DFT-r2SCAN predicts that Cd6TeS3Se2 (Cm, no. 8) has a shortest distance from S to its first shell of neighbours of 2.552 Å and a longest distance from S to its first shell of neighbours of 2.588 Å. PET-MAD-S 1.6 (machine-learned potential) gives ruthenium (biaxially strained by +1.5% in the (0001) plane) an energy relative to the unstrained cell of 10.04 meV/atom and a mean in-plane stress, positive in tension of 7.741 GPa. rSCAN predicts that wurtzite indium phosphide (P63mc, no. 186) has a volume of 25.6 Å³ per atom. Experimentally, InP (F-43m) has a volume of 25.03 Å³/atom (diffraction). WC predicts that Nb3WO8 (C2/m, no. 12) (remark: doubtful: it includes the strain energy of another functional's geometry) has an energy of formation of -2.60 eV per atom. HSE06@PBE predicts that CdZnCl2Br2 (Cm) (+3% biaxial strain in the (100) plane) has a theoretical smallest direct gap of 4.177 eV. DFT (LDA) predicts that RuCu3 (C2/m, no. 12) has a density of states within about 0.2 eV of the Fermi level of 0.534 states/eV per atom and a mean Fermi velocity of 4.083 10⁵ m/s. SevenNet-0 (machine-learned potential) predicts that Cu2GaAlO4 (P-3m1) (-0.5% uniaxial strain along [11-20]) has an energy relative to the unstrained cell of 0.167 meV/atom and a uniaxial stress, positive in tension of -0.998 GPa. PET-OMat-S (machine-learned potential) predicts that ScVW (Imma) has a shear modulus (Hill average) of 28.54 GPa, a Young's modulus (Hill average) of 79.49 GPa, a Poisson's ratio (Hill average) of 0.393, a longitudinal speed of sound in a polycrystal of 4.303 km/s, a transverse speed of sound in a polycrystal of 1.809 km/s and an elastic Debye temperature of 233.4 K. SevenNet-l3i5 (machine-learned potential) predicts that LiGaOTe (P3m1, no. 156) has a volume of 19.9 Å³ per atom. DFT-PBEsol predicts that GdPt2Si2 (I4/mmm, no. 139) has an energy of formation of -1.08 eV per atom. DFT-PBE gives MgCd3S4 (R3m, no. 160) (uniaxial strain ∥ [0001]: +2.4%, transverse dimensions constant) a mean electron mass of 0.16 electron masses. HSE06+D3(BJ) gives niobium dioxide (P63/mmc, no. 194) a theoretical band gap of 0.00 eV. When NbO2 (I41/a) is measured, the band gap is 0.88 eV. PET-OMat-S (machine-learned potential) predicts that CuCo7 (P4/mmm, no. 123) has an energy of formation of 0.07 eV per atom. DFT-PBE predicts that TaVB2 (R-3m, no. 166) has a theoretical band gap of 0.00 eV. SCAN gives a sheet of WSSe (isotropic in-plane strain of -1%) a theoretical band gap of 1.98 eV. PBEsol+U gives NiAlF5 (Immm, no. 71) a net moment of 0.29 μB per atom.